Simulation summary

When orthorhombic Sn<sub>3</sub>Ge<sub>3</sub>Si<sub>4</sub> in Imm2, #44 (-0.75% strain applied along the [010] axis) is calculated with SevenNet-0 (machine-learned potential), the cell volume per atom is 25 A^3/atom.
We ran PET-OMAD-S+D3(BJ) (machine-learned potential) on trigonal Mo<sub>2</sub>SSe<sub>3</sub> in P3m1, #156 ((0001)-plane biaxial strain: +1%) and found that its cell volume per atom is 18 A^3/atom.
We ran GGA-PBEsol on tetragonal HfWCoSi<sub>2</sub> in I-4m2, #119 ((001)-plane biaxial strain: +1.5%) and found that its cell volume per atom is 15 A^3/atom.
In the lab, Mn3GaN (Pm-3m) shows a volume of 11.85 Å³/atom (diffraction). When Mn3GaN in Pm-3m is calculated with LDA, the cell volume per atom is 10 A^3/atom.
We ran GGA-PBEsol on LiAlPI in R3m and found that its cell volume per atom is 26 A^3/atom.
We ran GGA-PBE on tetragonal HfTiN<sub>2</sub> in P4/mmm, #123 ((001)-plane biaxial strain: +2%) and found that its cell volume per atom is 11 A^3/atom.
We ran GGA-PBEsol on monoclinic HfVO<sub>4</sub> in Pc, #7 (magnetic moments reversed on every other (001) plane) and found that its cell volume per atom is 10 A^3/atom.
Measurements on Os (P63/mmc) find a volume of 13.98 Å³/atom (diffraction). We ran LDA on hexagonal Os in P6<sub>3</sub>/mmc, #194 and found that its cell volume per atom is 14 A^3/atom.
We ran Stillinger-Weber (force field) on Cd2ZnSe3 in I-4m2 (+1% biaxial strain in the (001) plane) and found that its cell volume per atom is 26 A^3/atom.
When orthorhombic BaSrTi<sub>2</sub>O<sub>6</sub> in Pmm2, #25 (pressurized to 6 GPa) is calculated with rigid-ion Morse (force field), the cell volume per atom is 12 A^3/atom.
We ran GFN1-xTB (tight binding) on rhombohedral Ga<sub>5</sub>P<sub>2</sub>As<sub>3</sub> in R3m, #160 and found that its cell volume per atom is 23 A^3/atom.
When orthorhombic HfNbN<sub>2</sub> in Pmmn, #59 is calculated with PET-MAD-S 1.6 (machine-learned potential), the cell volume per atom is 11 A^3/atom.